At the GGA-PBE level, Ca₂NiZnP₂ [P-6m2, No. 187] shows a volume of 19.3 Å3/atom. According to r²SCAN, CaHg(CO₃)₂ [R-3, No. 148] has a volume of 12.3 Å3/atom. At the r²SCAN level, NdMnPdGe₂ [I-4m2, No. 119] shows a volume of 18.9 Å3/atom. Experimentally, Li2CrCl4 (C2/c) has a volume of 20.39 Å³/atom (diffraction). At the r2SCAN+U level, Li₂CrCl₄ [Cmmm, No. 65] shows a volume of 19.9 Å3/atom. When NiSb2 (Pnnm) is measured, the volume is 19.00 Å³/atom (diffraction). According to r²SCAN, nisbite (nickel diantimonide) has a volume of 21.1 Å3/atom. At the r²SCAN level, NaNi₃O₆ [Cm, No. 8] shows a volume of 11.5 Å3/atom. At the r²SCAN level, KGe₃AsSe₅ [P1, No. 1] shows a volume of 28.2 Å3/atom. At the r2SCAN+U level, NiMn₂TiO₆ [R3, No. 146] shows a volume of 10.1 Å3/atom. According to r²SCAN, Hf3PtN [P4/nmm] has a volume of 16.4 Å3/atom. According to r²SCAN, YNi3Be2 [P6/mmm] has a volume of 12.2 Å3/atom. According to GGA-PBE, YIr4B4 [P42/nmc] has a volume of 12.1 Å3/atom. At the GGA-PBE level, Co₆Fe₃S₈ [R-3m, No. 166] shows a volume of 13.8 Å3/atom.